Simulation summary

We ran hybrid DFT (HSE06) on Co2InAg3Cu4 intermetallic [Amm2] and found that its calculated band gap is 0.0 eV.
We ran PET-OMAD-S (machine-learned potential) on ScHfBi intermetallic [I4/mmm] and found that its formation energy is -0.5 eV/atom.
We ran SevenNet-0 (machine-learned potential) on Br2I4NbRb2 [C2/m] ([100] axis strained uniaxially by +1%) and found that its energy relative to the unstrained cell is 0.082 meV/atom and its uniaxial stress, positive in tension is 0.062 GPa.
When C2N4O4S3 [C2/c] is calculated with DFT (LDA), the mean electron effective mass is 3.21 m_e.
When the hafnium tin oxide HfSnO4 [P-4m2] (at 12 gigapascals) is calculated with GW (G₀W₀@PBE), the calculated smallest direct gap is 3.756 eV.
When NpFe2 [Fd-3m] is calculated with DFT (PBEsol), the density is 14.72 g/cm³, the mean distance to the nearest neighbour is 2.543 Å, the lattice constant a is 6.803 Å and the mean distance from the Fe site to its 6 nearest neighbours is 2.405 Å. When it is measured, a = 7.144 Å (diffraction).
We ran LAK on AcMnO6Te [P312] (remark: doubtful: the average over energy may be far from the value at the Fermi level itself, and can even change the other way) and found that its density of states within about 0.4 eV of the Fermi level is 0.274 states/eV per atom.
When the lanthanum platinum palladium phosphide La2Pt2Pd2P3 [I-4m2] is calculated with PET-MAD-S 1.6 (machine-learned potential), the formation energy is -1.2 eV/atom.